First-principles data

Al3 Fe1 Sn2 Y3 (P-62m, #189), neutral Al vacancy (VAl), 27-atom cell | HSE06 | density of states within about 0.4 eV of the Fermi level 0.255 states/eV per atom
Cr2 Pt4 Rh3(100) slab (C2/m, #12), 8.1 Å film | r²SCAN (remark: not the ground state; doubtful) | work function 4.48 eV
Cu1 Ga2 Ti6(10-10) slab (P-62m, #189), 12.6 Å film | r²SCAN | mean distance to the nearest neighbour 2.626 Å | distance between the film's outermost nuclei 11.13 Å | shortest distance between two atoms 2.493 Å
Al2 As1 In4 P3 Sb2 (R3, #146) | r²SCAN (remark: doubtful: the gap is so narrow that the bands may be inverted) | electron effective mass 0.09 electron masses
Au1 Nb1 Ti1(001) slab (P4/nmm, #129), 9.2 Å film | GGA-PBEsol | work function 4.71 eV
Cr1 Mo3 Nb4 (P4/mmm, #123), Zr-on-Nb substitution (ZrNb) (8-fold site), 1 in 16 | GGA-PBEsol | substitution energy 0.45 eV
C3 N4 Si1 (Pm, #6) | RPA@r2SCAN | energy of mixing from CN and SiN in the Pnnm structure 237.6 meV/atom
C1 Si6 (R3m, #160), S-on-C substitution (SC) (site 1 of 2), 1 in 8 | r²SCAN | substitution energy -2.52 eV
La2 Nb1 O8 Ta1 (C2, #5), neutral interstitial Ta (Ta_i), 24-atom cell | GGA-PBEsol | net spin moment of the cell 1 μB | largest spin moment on one atom 0.142 μB
In2Al3N5 (I-4m2) | DD-PBE0 | calculated widest gap near the Fermi level 2.832 eV | calculated gap between filled and empty levels 2.832 eV
Co4Pt (I4/m) | MEAM (force field) | bulk modulus 204 GPa
ordered Cd0.875Zn0.125S (Amm2, #38), Ga-on-Cd substitution (GaCd) (site 2 of 5), 1 in 14 | LDA | calculated widest gap near the Fermi level 0.753 eV | calculated gap between filled and empty levels 0.000 eV
N1 Sb2 Sr4(100) slab (I4/mmm, #139), 12.6 Å film | SCAN+rVV10 (remark: doubtful: it includes the strain energy of another functional's geometry) | surface energy 0.75 J/m²
Hf1 Pt2 Se6 Te2 Ti1 (P1, #1) | r2SCAN+D3(BJ) | formation energy -0.79 eV per atom
In1 S3 Sb1 (C2/m, #12), isolated sheet, 1 layer | HSE06+D3 | calculated smallest direct gap 2.268 eV | hole mass (harmonic mean over directions) 0.757 m_e
Hf2 S8 Ti1 Zr1 (P3m1, #156), neutral S vacancy (VS) (site 8 of 8), 36-atom cell | r2SCAN-L (remark: doubtful: the moment doesn't fit the electron count, so bands are partly filled on this k-mesh) | net spin moment of the cell 1.579 μB | largest spin moment on one atom 0.268 μB
MgPbSSe (P-6m2), Sb substituting for S (next to 6 Mg), 1 in 8 | GGA-PBEsol | substitution energy 2.94 eV
In2 N4 Sc1 Y1 (P4mm, #99) | GGA-PBEsol | volume 12.7 Å³ per atom
As1 La1 Pt1(110) slab (I41md, #109), 5.9 Å film | WC (remark: doubtful: it includes the strain energy of another functional's geometry) | surface energy 1.12 J/m²
MgSn4Te5 (C2/m), neutral Sn vacancy (site 1 of 2), 30-atom cell | B3PW91 | calculated widest gap near the Fermi level 0.595 eV
Mg3 Pd1 (P63cm, #185), neutral O at an interstitial site (O_i), 24-atom cell, Mg-rich | LDA | formation energy -4.17 eV
Ag (Fm-3m, #225) | r²SCAN (remark: doubtful) | density of states within about 0.4 eV of the Fermi level 0.286 states/eV per atom
TiTaO4 (Cmm2), Sn substituting for Ti (site 2 of 3), 1 in 6 | GGA-PBEsol | substitution energy 4.56 eV
Bi2 Cd1 Sn1 (I-42d, #122) | HSE06 | density of states within about 0.4 eV of the Fermi level 0.089 states/eV per atom
GeSi4C4Sn (I-4), Pb substituting for Ge, 1 in 4 | r²SCAN | calculated widest gap near the Fermi level 0.958 eV | calculated gap between filled and empty levels 0.958 eV
Fe1 Si1 (Pm-3m, #221) | HISS | calculated band gap 0.00 eV; vs experimental value: Fe1 Si1 (ε, B20, P213): band gap 0.06 eV
CuCd2GaS4 (Cm) | r2SCAN50 | calculated widest gap near the Fermi level 3.866 eV | calculated gap between filled and empty levels 3.866 eV
Al2 Co5 Ti3(101) slab (P4/mmm, #123), 11.4 Å film | GGA-PBEsol | density of states within about 0.2 eV of the Fermi level 0.725 states/eV per atom | spin polarisation near the Fermi level 12.21 % | largest spin moment on one atom 0.528 μB
Bi5SbS3Te6 (Cm), sheet, 1 layer | r2SCAN+D3(BJ) (remark: doubtful) | electron affinity 4.38 eV
TiNbCo5Al (P4/mmm), neutral Nb-on-Ti antisite, 32-atom cell, from the pure elements | SOGGA11 (remark: doubtful: it includes the strain energy of another functional's geometry) | formation energy 0.87 eV
Al2 Ru1 (Fddd, #70) | HISS | calculated widest gap near the Fermi level 0.766 eV | calculated gap between filled and empty levels 0.766 eV; vs experimental value: band gap 0.3 eV (polycrystal, 95% dense, Arrhenius fit of resistivity above 500 K)
Pd5 Si1 Zn2 (Pbam, #55) | r²SCAN | volume 14.1 Å³ per atom